[DFT (r2SCAN)] PbSiGe2 [Amm2, #38]: mean atomic volume = 26.1 Å³/atom
[EV93] KGaBr6 [P1, #1] (remark: doubtful): direction-averaged hole mass mh (harmonic mean) = 3.305 m_0
[LAK] ZrScC4 [P6/mmm, #191]: average DOS within approximately ±0.2 eV of the Fermi level = 0.240 states/eV per atom
[DFT (r2SCAN)] Ba2SrUO6 [Fm-3m, #225] (remark: doubtful): direction-averaged hole mass mh (harmonic mean) = 1.508 m_0
[DFT-PBEsol] Hf6VCrMn8 [I4/mmm, #139] (remark: doubtful): mean atomic volume = 14.2 Å³/atom
[DFT (LDA)] MnSb2O6 [P-31m]: net magnetic moment μ = 0.56 μB/atom [experiment: saturation moment per atom = 0.5444 μB (powder, in a saturating field, 2.4 K, pulsed-field magnetisation up to 25 T)]
[PBEsol+SOC] TlNiAlF6 [P312, #149], (0001)-plane biaxial strain: +3.6%: net magnetic moment μ = 0.22 μB/atom
[PET-OMat-S (machine-learned potential)] MnCo7 [Im-3m, #229]: isotropic shear modulus μ (Hill approximation) = 45.90 GPa, VRH Young's modulus = 125.6 GPa, stiffness matrix element C11 = 167.6 GPa, stiffness matrix element C12 = 155.4 GPa, stiffness matrix element C44 = 125.4 GPa, Poisson's ratio (Hill) = 0.369
[rev-vdW-DF2] Ti2P [Pnma] (remark: doubtful: it includes the strain energy of another functional's geometry): formation energy per atom = -1.12 eV atom⁻¹
[rev-vdW-DF2] TiMn2S6 [C2/m, #12], at a pressure of 2 GPa: unit-cell parameter a = 14.07 angstrom, cell length b = 3.281 angstrom, cell parameter along the c axis = 7.013 angstrom, ρ = 3.757 g/cm3, mean NN distance = 2.319 angstrom, distance from titanium to the closest atom in its first coordination shell = 2.397 angstrom
[PET-OMAD-S (machine-learned potential)] ordered In0.5Al0.5S [I-42d, #122] (remark: doubtful: it includes the strain energy of another functional's geometry): formation energy per atom = -0.73 eV atom⁻¹
[hybrid DFT (HSE06)] YAg2Ga2 [I4/mmm, #139] (remark: doubtful: the cell is unstable against strain in DFT): stiffness matrix element C11 = 68.69 GPa, stiffness matrix element C12 = 95.33 GPa, stiffness matrix element C13 = 74.15 GPa, stiffness matrix element C33 = 103.7 GPa, stiffness matrix element C44 = 28.80 GPa
[GLLB-SC] Ti3SnO8 [P2, #3], [100] axis strained uniaxially by +1.5%: electron band mass = 1.53 m_0
[CAM-B3LYP] K2GeClBr5 [I4mm]: theoretical energy band gap = 4.72 eV
[RPA@PBEsol] Ni2CoSi [F-43m] (remark: doubtful: it includes the strain energy of another functional's geometry): formation energy per atom = -0.23 eV atom⁻¹
[optPBE-vdW] VNbTaO6 [P4_2nm, #102], NM calculation: theoretical energy band gap = 0.00 eV
[mBEEF] ScPt2Zn [Fm-3m]: formation energy per atom = -0.98 eV atom⁻¹
[DFT (r2SCAN)] In4AlN3As2 [Cm, #8], +2% strain along [010], no Poisson relaxation: mean NN distance = 2.186 angstrom, distance from aluminum to the closest atom in its first coordination shell = 1.878 angstrom, first-shell Al bond distance (max.) = 2.072 angstrom
[optB88-vdW] TaSe2 [Fmm2, #42], (010)-plane biaxial strain: +2%: average DOS within approximately ±0.2 eV of the Fermi level = 0.893 states/eV per atom, average vF = 2.359 10⁵ m/s, elastic strain energy = 11.38 meV per atom, average in-plane stress (tensile positive) = 3.742 GPa
[DFT (r2SCAN)] IrO3 [R-3c]: average DOS within approximately ±0.2 eV of the Fermi level = 0.455 states/eV per atom
[DFT-PBEsol] Ru3PtAl4 [R-3m, #166], (0001)-plane biaxial strain: +0.75% (remark: doubtful: the average over energy may be far from the value at the Fermi level itself, and can even change the other way): average DOS within approximately ±0.2 eV of the Fermi level = 0.406 states/eV per atom
[r2SCAN+SOC] Pd5Cu4 [I4/mmm, #139], (100)-plane biaxial strain: +2%: theoretical energy band gap = 0.00 eV
[N12] AgAl2S4 [P-42m, #111], (001)-plane biaxial strain: +1%: average DOS within approximately ±0.2 eV of the Fermi level = 0.665 states/eV per atom, elastic strain energy = 1.016 meV per atom, average in-plane stress (tensile positive) = 0.821 GPa
[AM05] Rb2LaSbTe3S [Pm, #6] (remark: doubtful): direction-averaged hole mass mh (harmonic mean) = 0.710 m_0